Calculated properties

- V5Mn4Fe2 (I4/mmm): r2SCAN cell volume per atom 12.9 Å3/atom
- orthorhombic Hf4CuAu3(011) (Pmm2): PBEsol γ_surf 1.86 J m⁻²
- orthorhombic CsSc12Hf8B4S18 (Pmm2): r2SCAN+rVV10 cell volume per atom 18.4 Å3/atom
- monoclinic SiC (P2_1): GW (G₀W₀@r2SCAN) calculated electronic band gap 3.62 eV; vs experimental value: SiC (4H, P63mc): band gap 3.26 eV (below 5 K)
- monoclinic Mg6SeS5(131) (C2/m): r2SCAN γ_surf 0.46 J m⁻²
- trigonal BaRuO3 (P321): r2SCAN net magnetization 0.00 μB/atom; vs experimental value: BaRuO3 (3C cubic perovskite, Pm-3m): saturation moment per atom 0.16 μB
- monoclinic CdZn2Se3 (Cc): r2SCAN+rVV10 cell volume per atom 24.3 Å3/atom
- trigonal Sr3Bi4Sb2O18 (P321): an optimally tuned hybrid (PBE-based) tuned short-range exact-exchange admixture 20.0 %, mean-square spread of the Wannier orbital chosen for optimal tuning 0.97 Å²
- tetragonal Cu6NbO8(100) (I422): r2SCAN r2SCAN Ead(H2O) -0.59 eV, r2SCAN Ead(NH3) -0.91 eV, E_ads(H2O) − E_ads(NH3) (r2SCAN) 0.32 eV
- monoclinic Li2CO3·H2O (C2/c): HSE06+D3 calculated electronic band gap 6.85 eV
- triclinic Mn4O4(HF)2(H5O2)(OH)4F5(001) (P-1): HSE06, as a correction to r2SCAN+rVV10 (remark: from the mean of two faces 0.4 eV apart) ionization energy (HSE06) 8.98 eV, E_vac − E_CBM (HSE06, most stable face) 6.34 eV
- tetragonal MgGeP2 (I-42d): r2SCAN+rVV10 cell volume per atom 21.9 Å3/atom